Computed values

Crystal	Symmetry	Case	Theory	Volume [Å³/atom]	measured
cubic NaTaO3	Pm-3m	at 8 GPa	PBE	12	NaTaO3 (Pm-3m) at ambient pressure: volume 12.15 Å³/atom (diffraction)